HfSe8V2Zr (P2/m), at p = 3 GPa | r2SCAN+D3(BJ) | density of states N(E) averaged over approximately EF ± 0.4 eV 0.391 states/eV per atom | spin polarization near the Fermi level 65.56 % | maximum site-projected spin moment 1.436 μ_B
W8Co (I4/mmm) | PET-OMat-S (machine-learned potential) | atomic volume 15.7 Å^3/atom
BiGeSbTe4, two-dimensional crystal, +2.4% in-plane biaxial strain | HSEsol (remark: doubtful) | ionization energy 5.69 eV
Al2S3Te2 (C2/m) | HSE06+D3 (remark: doubtful) | mh* (harmonic average over directions) 0.239 m₀
Ti2Mn2Co2GaAl (P-4m2) | DFT-LDA | calculated band gap 0.00 eV
Cu7Fe (Fm-3m) | MACE-MPA-0 (machine-learned potential) (remark: not the ground state) | wavenumber of the lowest-lying optical phonon at the Brillouin zone centre (negative if imaginary) 100.6 cm⁻¹
C4MoV3 (P4/mmm) | DFT (PBEsol) (remark: doubtful) | elastic stiffness constant C33 721.7 GPa
Pb7S5Se2 (R-3m) | PET-OMat-S (machine-learned potential) | G_VRH 25.22 GPa | Young's modulus (Voigt–Reuss–Hill average) 64.37 GPa | elastic stiffness constant C11 79.64 GPa | elastic stiffness constant C12 25.82 GPa | elastic stiffness constant C13 37.96 GPa | elastic stiffness constant C33 68.43 GPa
β-Ga2Se3 (Cc), under uniaxial strain of +0.5% in the [010] direction | HSE06 hybrid DFT | atomic volume 25.4 Å^3/atom; vs measured: unstrained Ga2Se3 (Cc): volume 24.56 Å³/atom (diffraction)
C4Cl3CoGeO4 (R3) | rVV10 (remark: without LO-TO splitting) | highest Γ-point phonon frequency 2082 cm⁻¹
Br7SrTa (P21/m) | PET-MAD-S 1.6 (machine-learned potential) | G_VRH 3.81 GPa | Young's modulus (Voigt–Reuss–Hill average) 9.40 GPa | ν (Hill average) 0.234 | polycrystalline longitudinal sound velocity 1.715 km/s | speed of sound (shear waves, polycrystal) 1.011 km/s | θD from the mean sound velocity 96.76 K
TaMo2Pt2Al4 (C222), at 4 GPa | r2SCAN meta-GGA | atomic volume 15.2 Å^3/atom
Cd5Mg2Te7 (R3m) | DFT (PBEsol) | atomic volume 34.0 Å^3/atom
ordered Rb0.5Na2.5As (Immm), +1% equibiaxial strain in (010), other strain components zero | PBEsol+D3(BJ) | calculated band gap 0.00 eV
BaLa5Te8 (I-4) | SevenNet-0 (machine-learned potential) | G_VRH 16.72 GPa | Young's modulus (Voigt–Reuss–Hill average) 44.40 GPa | elastic stiffness constant C11 73.04 GPa | elastic stiffness constant C12 26.27 GPa | elastic stiffness constant C13 27.08 GPa | elastic stiffness constant C33 81.17 GPa
C2H12F6N6Ti (C2/m), at 8 GPa | HSE06+D3(BJ) | atomic volume 7.3 Å^3/atom
GdTlS2 (R-3m) | MACE-MPA-0 (machine-learned potential) | B0 40 GPa
ordered KI1.5Br0.5 (C2/m) | TASK (remark: doubtful) | conduction-band effective mass 1.47 m₀
BiCa2O6Os (R-3) | HSE06 hybrid DFT (remark: doubtful: it includes the strain energy of another functional's geometry) | E_form -1.86 eV atom⁻¹
NiRu3 (Pmm2) | LAK | atomic volume 13.4 Å^3/atom
HgMg4Se2Te3 (R3m), under uniaxial strain of +1.6% in the [11-20] direction | DFT (PBEsol) | mh* (harmonic average over directions) 0.226 m₀ | energy relative to the unstrained structure 0.890 meV/atom | tension-positive uniaxial stress 0.583 GPa
PtS (P42/mmc), +1.5% biaxial strain in the (001) plane | DFT-LDA | conduction-band effective mass 1.04 m₀
VMo2S4Te2 (P3m1) | rev-vdW-DF2 | magnetization M 0.07 Bohr magnetons per atom
LaIrCoO6 (P312), at 8 GPa | LDA+SOC | calculated band gap 0.00 eV